Task: estimate the SCAN result for CuRh2Se4 (space group Fd-3m) (remark: doubtful: it includes the strain energy of another functional's geometry).
Answer: formation energy -0.47 eV per atom

Task: estimate the SevenNet-l3i5 (machine-learned potential) result for Cu₃AuMg₆ intermetallic (space group Amm2, No. 38).
Answer: volume 17.5 Å³ per atom

Experimentally, Cr2N (P-31m) has a band gap of 0 eV (metallic, no gap).
Task: estimate the HSE result for chromium nitride (Cr₂N) (space group Pbcn, No. 60).
Answer: theoretical band gap 0.00 eV

Q: What does r²SCAN give for indium tin bismuth antimonide (In₄Sn₄Bi₃Sb) (space group P4̄3m, No. 215)?
A: The volume is 33.3 Å³ per atom.

Task: estimate the MACE-MPA-0+D3(BJ) (machine-learned potential) result for LuScGe2O7 (space group C2).
Answer: shear modulus (Hill average) 48.76 GPa, Young's modulus (Hill average) 131.3 GPa, Poisson's ratio (Hill average) 0.347, longitudinal speed of sound in a polycrystal 6.125 km/s, transverse speed of sound in a polycrystal 2.966 km/s and elastic Debye temperature 422.1 K

Task: estimate the r²SCAN result for Cs2LiYI6 (space group Fm-3m).
Answer: theoretical band gap 3.44 eV

Task: estimate the HSE result for Sc3InGaN5 (space group Imm2) (-4.5% biaxial strain in the (001) plane, other dimensions held).
Answer: theoretical smallest direct gap 1.931 eV, energy relative to the unstrained cell 84.77 meV/atom and mean in-plane stress, positive in tension -29.30 GPa

Q: What does PBEsol+DMFT give for Hf₇Rh₆ intermetallic (space group R3̄m, No. 166)?
A: The largest lasting moment of a d shell in the paramagnet is 0.024 μB, the largest instantaneous moment of a d shell is 1.235 μB and the mass enhancement of the quasiparticles is 1.029.

Task: estimate the rVV10 result for ZrSnPtSe6 (space group P3m1) (+3% biaxial strain in the (0001) plane).
Answer: volume 25.6 Å³ per atom

When Li2S (Fm-3m) is measured, the volume is 15.62 Å³/atom (diffraction).
Q: What does PBEsol+D3 give for antifluorite Li2S (space group Fm-3m)?
A: The volume is 14.8 Å³ per atom.

Task: estimate the HSE result for nickel selenide (Ni₂Se) (space group Cmcm, No. 63) (+2% axial strain in the [001] direction).
Answer: density of states within about 0.2 eV of the Fermi level 0.502 states/eV per atom

Q: What does PBEsol+DMFT give for iron cobalt boride (FeCoB₂) (space group P2₁/m, No. 11) (ordered, space group P21/m, 60% unlike pairs)?
A: The largest lasting moment of a d shell in the paramagnet is 0.547 μB, the largest instantaneous moment of a d shell is 1.749 μB and the mass enhancement of the quasiparticles is 1.817.

As measured, SiS2 (Ibam) has a formation enthalpy of -250 kJ/mol (298 K, thermochemical tables).
Q: What does rev-vdW-DF2 give for CdI2-type SiS2 (space group P-3m1)?
A: The formation energy is -0.69 eV per atom.

Q: What does CHGNet 0.3.0 (machine-learned potential) give for Mg3MnN2O (space group P4/mmm)?
A: The lowest optical phonon at the zone centre (negative if imaginary) is -81.74 cm⁻¹.

Task: estimate the HSE result for ScCu₅ intermetallic (space group F4̄3m, No. 216).
Answer: theoretical band gap 0.00 eV

Task: estimate the GGA-PBEsol result for Rh₃Sn₄ intermetallic (space group R3̄m, No. 166).
Answer: formation energy -0.38 eV per atom

Task: estimate the GGA-PBEsol result for barium thallium niobium oxide (Ba₂TlNbO₆) (space group I4/m, No. 87).
Answer: theoretical smallest direct gap 2.275 eV

Q: What does MACE-MPA-0 (machine-learned potential) give for yttrium copper cobalt germanide (YCuCoGe₂) (space group I4̄m2, No. 119)?
A: The volume is 16.5 Å³ per atom.

Q: What does GGA-PBEsol give for gold silver germanide (Au₄Ag₄Ge) (space group I4/mmm, No. 139)?
A: The volume is 16.9 Å³ per atom.

Q: What does GGA-PBEsol give for hafnium iron hydride (HfFeH) (space group Pmma, No. 51)?
A: The magnetic moment is 0.31 μB per atom.

Q: What does LDA give for GeSeTe (space group Immm, No. 71) (P = 3 GPa)?
A: The volume is 26.9 Å³ per atom.

Q: What does GGA-PBEsol give for cadmium mercury zinc sulfide (Cd₃Hg₂Zn₃S₈) (space group P3m1, No. 156) (-0.5% axial strain in the [0001] direction)?
A: The electron effective mass is 0.09 electron masses.

Task: estimate the GGA-PBEsol result for gallium indium phosphide (GaInP₂) (space group P3m1, No. 156).
Answer: formation energy -0.26 eV per atom

In the lab, Ba2LaNbO6 (C2/m) shows a volume of 16.10 Å³/atom (diffraction).
Q: What does r²SCAN give for barium lanthanum niobium oxide (Ba₂LaNbO₆) (space group C2/m, No. 12)?
A: The volume is 16.2 Å³ per atom.

Task: estimate the GGA-PBEsol result for Nd₂InNO₃ (space group I4mm, No. 107).
Answer: density 7.576 g/cm³, mean distance to the nearest neighbour 2.120 Å, lattice constant a 3.758 Å, lattice constant c 14.44 Å and mean distance from the In site to its 6 nearest neighbours 2.260 Å

Q: What does PET-OMAD-S (machine-learned potential) give for TaZrAl₄ intermetallic (space group F4̄3m, No. 216)?
A: The lowest optical phonon at the zone centre (negative if imaginary) is 122.9 cm⁻¹.

In the lab, unstrained BiNbO4 (P-1) shows a volume of 13.55 Å³/atom (diffraction).
Q: What does GGA-PBEsol give for BiNbO4 (space group P-1) (-0.5% biaxial strain in the (010) plane)?
A: The volume is 13.4 Å³ per atom.

Task: estimate the GGA-PBEsol result for Cu2ZnSiO4 (space group C2/m) (remark: doubtful).
Answer: hole mass (harmonic mean over directions) 2.051 m_e

Task: estimate the HSE result for CuAuSn₆ intermetallic (space group R3̄, No. 148).
Answer: density of states within about 0.2 eV of the Fermi level 0.424 states/eV per atom

Task: estimate the PET-OMat-S (machine-learned potential) result for V₅Ru₃ intermetallic (space group P4/mmm, No. 123) (+2.25% equibiaxial strain in (001), other strain components zero).
Answer: energy relative to the unstrained cell 21.00 meV/atom and mean in-plane stress, positive in tension 10.59 GPa

Q: What does PET-OMAD-S (machine-learned potential) give for Ta2WMoN4 (space group P3m1)?
A: The elastic constant C44 is 236.9 GPa, the Poisson's ratio (Hill average) is 0.230, the longitudinal speed of sound in a polycrystal is 6.714 km/s, the transverse speed of sound in a polycrystal is 3.977 km/s and the elastic Debye temperature is 603.2 K.

Q: What does HSE give for gadolinium gallium oxide (GdGaO₃) (space group Pm3̄m, No. 221) (keeping the LaGaO₃ lattice)?
A: The theoretical band gap is 3.97 eV.